Calculations on a neutral lithium self-interstitial (Liᵢ) in monoclinic LiCrS₂ (C2/m) (32-atom cell) with HSE06 hybrid DFT (remark: doubtful: the k-mesh, or the interpolation on it, may be too coarse) yield a theoretical widest DOS gap near the Fermi level E_F of 1.771 eV.
Calculations on triclinic Cu₃Nb₂O₈ (P-1) with r²SCANh (remark: not the ground state; doubtful) yield a theoretical widest DOS gap near the Fermi level E_F of 2.179 eV. Experimentally, Cu3Nb2O8 (P-1) has a band gap of 2.5 eV (film, 145 nm, 295 K, UV-vis absorption edge).
With r2SCAN meta-GGA, we obtain for manganese on the rhodium site (MnRh) in rhombohedral KRhTe₂ (R-3m) (1 in 7) a theoretical widest DOS gap near the Fermi level E_F of 0.576 eV and a theoretical energy of the lowest unoccupied state relative to the highest occupied state of 0.000 eV.
With HSE06 hybrid DFT, we obtain for mercury on the aluminum site (HgAl) (next to 1 As and 3 P) in trigonal In₂AlPAs₂ (P3m1) (1 in 8) a theoretical widest DOS gap near the Fermi level E_F of 1.055 eV and a theoretical energy of the lowest unoccupied state relative to the highest occupied state of 0.000 eV.
With DFT (PBEsol), we obtain for a neutral N vacancy (site 8 of 8) in InGa3N4 (P3m1) (48-atom cell) a theoretical widest DOS gap near the Fermi level E_F of 0.699 eV and a theoretical energy of the lowest unoccupied state relative to the highest occupied state of 0.000 eV. Experimentally, InGa3N4 (alloy, P63mc) has a band gap of 2.55 eV (film, 105 nm, 295 K, optical transmission).
With HSE06 hybrid DFT, we obtain for In substituting for Al (site 7 of 8) in Al8PAs3Sb4 (Pm) (1 in 16) a theoretical widest DOS gap near the Fermi level E_F of 1.206 eV and a theoretical energy of the lowest unoccupied state relative to the highest occupied state of 1.206 eV.
Calculations on tetragonal titanium orthosilicate (P-42₁m) with r²SCAN0 yield a theoretical widest DOS gap near the Fermi level E_F of 4.487 eV and a theoretical energy of the lowest unoccupied state relative to the highest occupied state of 4.487 eV.
With r²SCAN+D3(BJ)-ATM, we obtain for strontium on the potassium site (SrK) in hexagonal KLaO₂ (P6₃/mmc) (1 in 8) a theoretical widest DOS gap near the Fermi level E_F of 4.032 eV and a theoretical energy of the lowest unoccupied state relative to the highest occupied state of 0.000 eV.
Calculations on silicon on the tin site (SiSn) in orthorhombic Sr₃Sn₂O₇ (Cmcm) (25% Si) with DD-r²SCANH yield a theoretical widest DOS gap near the Fermi level E_F of 5.502 eV and a theoretical energy of the lowest unoccupied state relative to the highest occupied state of 5.502 eV.
Calculations on indium on the tin site (InSn) (next to 5 S and 1 Te) in monoclinic Sn₄S₆SeTe (Cm) (1 in 8) with DD-RSH-CAM yield a theoretical widest DOS gap near the Fermi level E_F of 0.254 eV, a theoretical energy of the lowest unoccupied state relative to the highest occupied state of 0.000 eV, a total spin moment per cell of 1 μ_B and a maximum local spin moment of 0.490 μ_B.
Calculations on a neutral Sn-on-Si antisite (site 4 of 4) in SnSiGe2 (P1) (32-atom cell) with HSE03 yield a theoretical widest DOS gap near the Fermi level E_F of 0.500 eV and a theoretical energy of the lowest unoccupied state relative to the highest occupied state of 0.500 eV.
Calculations on a neutral tellurium vacancy defect (VTe) in cubic Cs₃TeO₄F (P-43m) (36-atom cell) with DD-RSH-CAM yield a theoretical widest DOS gap near the Fermi level E_F of 4.862 eV, a theoretical energy of the lowest unoccupied state relative to the highest occupied state of 4.862 eV, a total spin moment per cell of 6 μ_B and a maximum local spin moment of 1.547 μ_B.
Calculations on bismuth on the tellurium site (BiTe) in tetragonal Ga₂Se₂Te (I4₁md) (1 in 6) with SCAN+rVV10 (remark: doubtful) yield a theoretical widest DOS gap near the Fermi level E_F of 0.691 eV.
With MS1, we obtain for gallium on the tin site (GaSn) (site 2 of 4) in triclinic ordered Sn₀.₄Ge₀.₂Si₀.₄ (P1) (1 in 12) a theoretical widest DOS gap near the Fermi level E_F of 0.562 eV and a theoretical energy of the lowest unoccupied state relative to the highest occupied state of 0.000 eV.
With HSE06 hybrid DFT, we obtain for orthorhombic ordered Ga₀.₁₂₅Al₀.₈₇₅As (Amm2) a theoretical widest DOS gap near the Fermi level E_F of 2.085 eV and a theoretical energy of the lowest unoccupied state relative to the highest occupied state of 2.085 eV.
With PBE0, we obtain for cesium on the potassium site (CsK) in cubic K₂Pt (Fm-3m) (1 in 16) a theoretical widest DOS gap near the Fermi level E_F of 2.786 eV and a theoretical energy of the lowest unoccupied state relative to the highest occupied state of 2.786 eV.
Calculations on orthorhombic Ag₂SiS₃ (Cmc2₁) with DD-r²SCANH yield a theoretical widest DOS gap near the Fermi level E_F of 2.755 eV and a theoretical energy of the lowest unoccupied state relative to the highest occupied state of 2.755 eV.
Calculations on B substituting for Zn in Ge1 O3 Zn1 (Pnma) (substituted fraction x = 1/8) with DFT (PBEsol) yield a theoretical widest DOS gap near the Fermi level E_F of 1.651 eV and a theoretical energy of the lowest unoccupied state relative to the highest occupied state of 0.000 eV.
Calculations on a neutral platinum vacancy defect (VPt) in tetragonal Rb₂PtH₄ (P4₂/mnm) (56-atom cell) with DFT-LDA yield a theoretical widest DOS gap near the Fermi level E_F of 2.103 eV and a theoretical energy of the lowest unoccupied state relative to the highest occupied state of 2.103 eV.
Calculations on magnesium on the mercury site (MgHg) in trigonal ordered Cd₀.₅Hg₀.₅Te (P3m1) (1 in 9) with HSE12s yield a theoretical widest DOS gap near the Fermi level E_F of 0.867 eV and a theoretical energy of the lowest unoccupied state relative to the highest occupied state of 0.867 eV.
Calculations on sulfur on the arsenic site (SAs) in wurtzite gallium monoarsenide (1 in 24) with HSE06 hybrid DFT yield a theoretical widest DOS gap near the Fermi level E_F of 1.194 eV and a theoretical energy of the lowest unoccupied state relative to the highest occupied state of 0.000 eV. Experiment gives undoped GaAs (phase not stated) a band gap of 1.43 eV (near room temperature).
Calculations on monoclinic K₂Hg₂SO₃Cl₄ (P2₁/m) with PBEsol+D3(BJ) yield a theoretical widest DOS gap near the Fermi level E_F of 2.075 eV and a theoretical energy of the lowest unoccupied state relative to the highest occupied state of 2.075 eV.
Calculations on tin on the selenium site (SnSe) (site 1 of 2) in hexagonal gallium monoselenide (P-6m2) (1 in 16) with r²SCAN+D3(BJ) (remark: doubtful) yield a theoretical widest DOS gap near the Fermi level E_F of 0.549 eV. Experimentally, undoped GaSe (P-6m2) has a band gap of 2.03 eV (300 K, quoted from Bube 1960).
With HSE06 hybrid DFT, we obtain for gallium on the boron site (GaB) in rhombohedral Ba₂SrB₂O₆ (R-3m) (1 in 8) a theoretical widest DOS gap near the Fermi level E_F of 4.908 eV and a theoretical energy of the lowest unoccupied state relative to the highest occupied state of 4.908 eV.